Q: What does HSEsol give for a two-dimensional crystal of GeO?
A: The VBM depth below vacuum is 6.3 eV.

Q: What does PBE give for face-centered cubic Ru?
A: The volume per atom is 14 Å³ per atom.
In experiments on Ru (P63/mmc), the volume is 13.57 Å³/atom (diffraction).

Q: What does WC give for Au (Fm-3m)?
A: The volume per atom is 17 Å³ per atom.
When it is measured, the volume is 16.96 Å³/atom (diffraction).

Q: What does LDA give for Cd4ZnO5 (No. 166) (biaxially strained by +1.6% in the (0001) plane, cell otherwise fixed)?
A: The computed band gap is 0.0 eV.
Measurements on Cd0.8Zn0.2O (alloy, Fm-3m) find an optical gap of 2.52 eV (film, Optical gap).

Q: What does PBE give for SnReSe4 (No. 10) (external pressure of 1 GPa)?
A: The total magnetic moment per atom is 0.0 μB/atom.

Task: estimate the EAM (force field) result for CoAl2 (No. 164) (remark: doubtful: it relaxed to a cell whose proportions differ from the given one's by over 8%).
Answer: elastic stiffness constant C44 41.31 GPa, Poisson's ratio (Voigt–Reuss–Hill average) 0.298, polycrystalline longitudinal sound velocity 5.957 km/s, aggregate shear-wave velocity VS 3.196 km/s and Debye characteristic temperature from elastic data 434.6 K

Task: estimate the PET-OMat-S (machine-learned potential) result for Sb3Ga2PAs4 (No. 160) (remark: doubtful: the cells may differ in a second way, such as a distortion that only some of them made, so their differences needn't come from the stated change).
Answer: elastic stiffness constant C44 20.55 GPa, Poisson's ratio (Voigt–Reuss–Hill average) 0.279, polycrystalline longitudinal sound velocity 3.688 km/s, aggregate shear-wave velocity VS 2.041 km/s and Debye characteristic temperature from elastic data 231.1 K

Task: estimate the GW (G₀W₀@PBE) result for Cd2ZnTe3 (No. 156) ((0001) plane strained biaxially by -3.6%).
Answer: computed direct band gap 1.113 eV

Task: estimate the PBEsol result for CoFe (Pm-3m).
Answer: unit-cell parameter a 2.798 Å, calculated density 8.705 g cm⁻³ and average nearest-neighbor distance ⟨dNN⟩ 2.423 Å
Measurements on it find a = 2.86 Å (wairauite) and a density of 8.23 g/cm³ (wairauite, calculated from X-ray cell).

Task: estimate the rigid-ion Morse (force field) result for Sr2ZrTiO6 (No. 25) (remark: doubtful).
Answer: volume per atom 13 Å³ per atom

Q: What does r2SCAN give for Gadox (Gd2O2S)?
A: The largest local magnetic moment (spin contribution) is 6.752 μ_B.
As measured, it has an ordered moment of 6.78 μB (powder, for Gd, 1.8 K, magnetisation plateau above 12 T).

Task: estimate the PBE result for SnSi4 (Cm) (remark: doubtful: the k-points may have missed a band edge, or a crossing of bands).
Answer: computed band gap 0.3 eV

Q: What does GW (G₀W₀@PBE) give for Mo2SeTe3 (No. 156)?
A: The computed direct band gap is 1.186 eV.

Q: What does rSCAN give for Pb3CdS4 (Pmmm) (+2% biaxial strain in the (001) plane, other dimensions held)?
A: The computed band gap is 0.5 eV.

Q: What does r2SCAN give for Ga2BP3 (No. 44) (external pressure of 20 GPa)?
A: The hole eff. mass (directional harmonic avg.) is 0.253 mₑ.

Task: estimate the r2SCAN result for TlAlPAs (No. 160).
Answer: heat of formation -0.2 eV/atom